{"formula": "Al2WN4", "sg": "R-3, #148", "xc": "r2SCAN+rVV10", "bulk modulus [GPa]": 177}
{"formula": "Be3BN3", "sg": "P63/mmc", "xc": "DFT-r2SCAN", "bulk modulus [GPa]": 188}
{"formula": "HfFeAs", "sg": "Pnma", "xc": "DFT-r2SCAN", "bulk modulus [GPa]": 146}
{"formula": "Li2Mg3Al2Te2Se5", "sg": "P-3m1", "xc": "r2SCAN+rVV10", "bulk modulus [GPa]": 38}
{"formula": "Li3Zn4AsS8", "sg": "P-4, #81", "xc": "DFT-r2SCAN", "bulk modulus [GPa]": 51}
{"formula": "Mg7MnScGa8Al7O32", "sg": "P1, #1", "xc": "DFT-r2SCAN", "bulk modulus [GPa]": 201}
{"formula": "Ta4GeC3", "sg": "R-3m, #166", "xc": "DFT-r2SCAN", "bulk modulus [GPa]": 270}
{"formula": "CuMgSiPN4", "sg": "I-4, #82", "xc": "DFT-r2SCAN", "bulk modulus [GPa]": 203}
{"formula": "Cr18Si5O33(CH3)5(BO3)", "sg": "R3, #146", "xc": "r2SCAN+U+rVV10", "bulk modulus [GPa]": 39}
{"formula": "Sc6V24C25", "sg": "P1", "xc": "DFT-r2SCAN", "bulk modulus [GPa]": 218}
{"formula": "Ca3La2Ni6", "sg": "R-3m, #166", "xc": "r2SCAN+rVV10", "bulk modulus [GPa]": 46}
{"formula": "tribasic magnesium phosphate", "sg": "P2_1/c, #14", "xc": "DFT-r2SCAN", "bulk modulus [GPa]": 88, "experiment": "Mg3(PO4)2 (chopinite (Mg-sarcopside), Mg3(PO4)2-II, P21/c): bulk modulus 81.6 GPa (powder, 300 K, synchrotron energy-dispersive XRD)"}
{"formula": "NbCr4N", "sg": "P4/nmm", "xc": "DFT-r2SCAN", "bulk modulus [GPa]": 163}
{"formula": "SnF3", "sg": "C2/c, #15", "xc": "DFT-r2SCAN", "bulk modulus [GPa]": 14}
{"formula": "Sc4TaC4Br", "sg": "R-3m, #166", "xc": "DFT-r2SCAN", "bulk modulus [GPa]": 144}
{"formula": "Li2Sc2Zr5N8", "sg": "P3m1, #156", "xc": "DFT-PBEsol", "bulk modulus [GPa]": 201}
{"formula": "EuGe15SiTe31", "sg": "P1", "xc": "r2SCAN+rVV10", "bulk modulus [GPa]": 17}
{"formula": "Ni17Rh2O20", "sg": "P-1, #2", "xc": "r2SCAN+U", "bulk modulus [GPa]": 203}
{"formula": "Ba6MgPd2W3O18", "sg": "I4/mmm, #139", "xc": "DFT-r2SCAN", "bulk modulus [GPa]": 128}
{"formula": "GdCuGe24Si32P5H", "sg": "P1, #1", "xc": "DFT-r2SCAN", "bulk modulus [GPa]": 79}
{"formula": "indium sesquiselenide", "sg": "Cmc2_1, #36", "xc": "DFT-r2SCAN", "bulk modulus [GPa]": 24, "experiment": "In2Se3 (beta' (monoclinic, layered), C2/m): bulk modulus 41.7 GPa (powder, synchrotron XRD in diamond anvil cell)"}
{"formula": "LaPd2Ga3", "sg": "P6/mmm, #191", "xc": "DFT-PBEsol", "bulk modulus [GPa]": 117}
{"formula": "ScZr3N4", "sg": "Pm-3m, #221", "xc": "DFT-PBEsol", "bulk modulus [GPa]": 258}
{"formula": "iron orthotantalate", "sg": "C2/m, #12", "xc": "r2SCAN+U", "bulk modulus [GPa]": 188}
{"formula": "RaSmCdPSe2", "sg": "Pnma", "xc": "r2SCAN+rVV10", "bulk modulus [GPa]": 49}
{"formula": "Ta2FeOsAl2", "sg": "C2/m, #12", "xc": "DFT-r2SCAN", "bulk modulus [GPa]": 214}
{"formula": "GaB6", "sg": "R-3m, #166", "xc": "DFT-r2SCAN", "bulk modulus [GPa]": 154}
{"formula": "IrPd4In5", "sg": "Cmmm, #65", "xc": "DFT-r2SCAN", "bulk modulus [GPa]": 144}
{"formula": "Li2Cd2S3", "sg": "R-3m", "xc": "r2SCAN+rVV10", "bulk modulus [GPa]": 67}
{"formula": "ThNiGe", "sg": "P4/nmm, #129", "xc": "DFT-r2SCAN", "bulk modulus [GPa]": 100}
{"formula": "HfTe", "sg": "P4/nmm", "xc": "r2SCAN+D4", "bulk modulus [GPa]": 49}
{"formula": "CuNiPtTe3", "sg": "C2/m", "xc": "r2SCAN+rVV10", "bulk modulus [GPa]": 47}